Computed values

rev-vdW-DF2 gives zincblende SiGe in F-43m a Hill shear modulus of 55.17 GPa, an aggregate Young's modulus Y (VRH) of 132.2 GPa, a C11 of 128.5 GPa, a C12 of 45.36 GPa and a C44 of 66.68 GPa. PBEsol predicts that tetragonal Cu2CaSnSe4 in I-42m has a Hill shear modulus of 9.40 GPa, an aggregate Young's modulus Y (VRH) of 26.67 GPa, a C11 of 69.86 GPa, a C12 of 57.16 GPa and a C13 of 49.22 GPa. MACE-MPA-0 (machine-learned potential) gives tetragonal Ba2ZrSnO6 in P4/mmm a Hill shear modulus of 82.98 GPa, an aggregate Young's modulus Y (VRH) of 207.5 GPa, a C11 of 250.3 GPa, a C12 of 91.18 GPa, a C13 of 77.97 GPa and a C33 of 251.9 GPa. PET-OMAD-S (machine-learned potential) gives trigonal In2CS in P3m1 a Hill shear modulus of 32.29 GPa, an aggregate Young's modulus Y (VRH) of 83.86 GPa, a C11 of 132.0 GPa, a C12 of 55.57 GPa, a C13 of 30.07 GPa and a C33 of 130.8 GPa. PET-MAD-S 1.6 (machine-learned potential) predicts that NbTaSi2 in P4/mmm has a Hill shear modulus of 57.12 GPa, an aggregate Young's modulus Y (VRH) of 152.3 GPa, a C11 of 232.6 GPa, a C12 of 184.7 GPa, a C13 of 38.74 GPa and a C33 of 379.2 GPa. SevenNet-l3i5 (machine-learned potential) predicts that cubic barium metastannate has a Hill shear modulus of 90.18 GPa, an aggregate Young's modulus Y (VRH) of 222.5 GPa, a C11 of 260.6 GPa, a C12 of 78.63 GPa, a C44 of 89.65 GPa and a Hill-averaged Poisson ratio of 0.234. Experiment gives it a shear modulus of 99.9 GPa (ceramic, 298 K, 95% dense), a Young's modulus of 244 GPa (powder, ultrasonic pulse-echo) and a Poisson's ratio of 0.22 (ceramic, 298 K, 95% dense, derived from measured E and G). SevenNet-0 (machine-learned potential) predicts that orthorhombic PdNi3Si8 in Cmmm has a Hill shear modulus of 13.02 GPa, an aggregate Young's modulus Y (VRH) of 37.88 GPa, a Hill-averaged Poisson ratio of 0.454, a polycrystalline longitudinal elastic wave velocity v_l of 5.585 km/s, a speed of sound (shear waves, polycrystal) of 1.615 km/s and a Debye temperature from elastic constants of 227.2 K. PBEsol gives trigonal NiAs2O6 in P-31m a Hill shear modulus of 90.62 GPa, an aggregate Young's modulus Y (VRH) of 231.2 GPa, a C11 of 380.0 GPa, a C12 of 159.6 GPa, a C13 of 80.85 GPa and a C33 of 224.7 GPa. MACE-MPA-0 (machine-learned potential) gives orthorhombic Fe3Co4Pt5 in Pmmm a Hill shear modulus of 97.96 GPa, an aggregate Young's modulus Y (VRH) of 255.0 GPa, a Hill-averaged Poisson ratio of 0.301, a polycrystalline longitudinal elastic wave velocity v_l of 4.928 km/s, a speed of sound (shear waves, polycrystal) of 2.627 km/s and a Debye temperature from elastic constants of 367.5 K. LAK predicts that zinc-blende CdS in F-43m has a Hill shear modulus of 14.18 GPa, an aggregate Young's modulus Y (VRH) of 39.34 GPa, a C11 of 68.56 GPa, a C12 of 52.87 GPa and a C44 of 21.07 GPa. In experiments on CdS (P63mc), the Young's modulus is 45 GPa. In experiments on CdS (hexagonal, P63mc), the shear modulus is 15 GPa (polycrystal, 293 K). PBEsol predicts that t-zirconium oxide has a Hill shear modulus of 76.88 GPa, an aggregate Young's modulus Y (VRH) of 203.3 GPa, a C11 of 372.6 GPa, a C12 of 223.3 GPa and a C13 of 65.40 GPa. Measurements on ZrO2 (P42/nmc) find a Young's modulus of 207 GPa (tetragonal, ceramic). Measurements on ZrO2 (baddeleyite, P21/c) find a shear modulus of 97 GPa. SevenNet-l3i5 (machine-learned potential) predicts that rhombohedral Mn2Co4HgGe in R-3m has a Hill shear modulus of 37.50 GPa, an aggregate Young's modulus Y (VRH) of 105.5 GPa, a C11 of 288.2 GPa, a C12 of 172.3 GPa, a C13 of 133.5 GPa and a C33 of 258.7 GPa. GFN1-xTB (tight binding) predicts that GeSi7 in Pm has a Hill shear modulus of 43.15 GPa, an aggregate Young's modulus Y (VRH) of 110.1 GPa, a Hill-averaged Poisson ratio of 0.276, a calculated Vickers hardness (empirical relation) of 6.515 GPa and a polycrystalline longitudinal elastic wave velocity v_l of 7.460 km/s. PET-OMat-S (machine-learned potential) predicts that MgAg in Pm-3m (on the lattice of YAg) has a Hill shear modulus of 7.86 GPa, an aggregate Young's modulus Y (VRH) of 19.09 GPa, a C11 of 14.99 GPa, a C12 of 9.22 GPa, a C44 of 14.96 GPa and a Hill-averaged Poisson ratio of 0.214. PET-OMat-S (machine-learned potential) gives trigonal Ga3NAs2 in P3m1 a Hill shear modulus of 35.65 GPa, an aggregate Young's modulus Y (VRH) of 91.76 GPa, a C11 of 112.8 GPa, a C12 of 53.84 GPa, a C13 of 38.64 GPa and a C33 of 162.0 GPa. PET-OMAD-S (machine-learned potential) predicts that Sn in Pm-3m has a Hill shear modulus of 15.22 GPa, an aggregate Young's modulus Y (VRH) of 41.41 GPa, a C11 of 120.1 GPa, a C12 of 14.26 GPa, a C44 of 4.25 GPa and a Hill-averaged Poisson ratio of 0.361. In the lab, Sn (I41/amd) shows a Young's modulus of 50 GPa (293 K, annealed). In the lab, Sn (tetragonal, I41/amd) shows a Poisson's ratio of 0.33 (298 K). In the lab, Sn (β, I41/amd) shows a shear modulus of 18 GPa. revPBE+U predicts that NaLaHf2O6 in P4/mmm (at 12 GPa) has a Hill shear modulus of 84.55 GPa, an aggregate Young's modulus Y (VRH) of 223.0 GPa, a C11 of 377.9 GPa, a C12 of 89.29 GPa and a C13 of 128.4 GPa. MACE-MPA-0 (machine-learned potential) predicts that orthorhombic NbWMo2Ge8 in Pmmm has a Hill shear modulus of 113.0 GPa and an aggregate Young's modulus Y (VRH) of 270.0 GPa. Stillinger-Weber (force field) gives tetragonal Hg5SSe4 in I-4m2 a Hill shear modulus of 19.72 GPa, an aggregate Young's modulus Y (VRH) of 52.80 GPa, a C11 of 83.42 GPa, a C12 of 35.64 GPa, a C13 of 44.63 GPa and a C33 of 74.17 GPa. Stillinger-Weber (force field) predicts that trigonal CdHgZn2Se4 in P3m1 has a Hill shear modulus of 26.55 GPa, an aggregate Young's modulus Y (VRH) of 69.37 GPa, a C11 of 106.3 GPa, a C12 of 45.22 GPa, a C13 of 36.84 GPa and a C33 of 90.75 GPa. LDA gives YAl3O6 in R3 a Hill shear modulus of 113.0 GPa, an aggregate Young's modulus Y (VRH) of 287.3 GPa, a C11 of 405.4 GPa, a C12 of 169.7 GPa and a C13 of 107.3 GPa. PBEsol gives trigonal Cd4S2SeTe in P3m1 (remark: doubtful) a Hill shear modulus of 11.56 GPa, an aggregate Young's modulus Y (VRH) of 32.28 GPa, a C11 of 66.06 GPa, a C12 of 50.50 GPa, a C13 of 37.77 GPa and a C33 of 84.71 GPa. LDA gives W3MoO12 in P4/mmm a Hill shear modulus of 130.2 GPa, an aggregate Young's modulus Y (VRH) of 333.5 GPa, a C11 of 659.0 GPa, a C12 of 50.74 GPa and a C13 of 49.01 GPa. MACE-MPA-0+D3(BJ) (machine-learned potential) gives triclinic In8GeSiO16 in P-1 a Hill shear modulus of 43.70 GPa, an aggregate Young's modulus Y (VRH) of 109.2 GPa, a Hill-averaged Poisson ratio of 0.249, a polycrystalline longitudinal elastic wave velocity v_l of 4.635 km/s, a speed of sound (shear waves, polycrystal) of 2.679 km/s and a Debye temperature from elastic constants of 373.0 K.